First-principles data

monoclinic HfO2 (P2_1/c)
functional: r²SCANh
calculated direct gap Eg,dir: 5.533 eV
measured: smallest direct gap = 5.61 eV (monoclinic, powder, 300 K, diffuse reflectance)

rhombohedral Al2S3 (R3)
functional: HSE03
calculated direct gap Eg,dir: 2.925 eV
measured: Al2S3 (α, P61): band gap = 4.1 eV (300 K)

In5AlAs4P2 (Pmm2)
functional: WC
remark: doubtful: the gap is so narrow that the bands may be crossed or inverted
calculated direct gap Eg,dir: 0.108 eV

trigonal HgZn5S6 (P3m1)
functional: HSE06@PBE
calculated direct gap Eg,dir: 2.038 eV

trigonal SnHfS4 (P-3m1), in the unit cell of HfSnSe4
functional: LDA (VWN)
calculated direct gap Eg,dir: 1.514 eV

trigonal Mg2CaSb2 (P-3m1), +1% [11-20] uniaxial strain
functional: HSE06@PBE
calculated direct gap Eg,dir: 1.903 eV

GeSi2O6 (C222), +1% uniaxial strain along [001]
functional: HSE06@PBE
calculated direct gap Eg,dir: 6.562 eV

orthorhombic Ti2LaKO6 (Amm2)
functional: DFT (PBEsol)
calculated direct gap Eg,dir: 2.492 eV

zinc-blende GaN (F-43m), +2.4% biaxial strain parallel to (001)
functional: DFT-LDA
calculated direct gap Eg,dir: 1.506 eV
measured: unstrained GaN (zincblende, F-43m): band gap = 3.3 eV (direct)

trigonal In8Te2Se3S3 (P3m1), +1.6% [1-100] uniaxial strain
functional: optB88-vdW
remark: doubtful: the gap is so narrow that the bands may be crossed or inverted
calculated direct gap Eg,dir: 0.034 eV

rhombohedral ScY3O6 (R3)
functional: GW (G0W0 from PBE)
calculated direct gap Eg,dir: 6.238 eV

willemite-II Si3N4, +2% biaxial strain parallel to (001)
functional: DFT (r2SCAN)
calculated direct gap Eg,dir: 4.668 eV
measured: unstrained Si3N4 (cubic spinel, Fd-3m): band gap = 4.8 eV (powder, soft X-ray absorption and emission spectroscopy)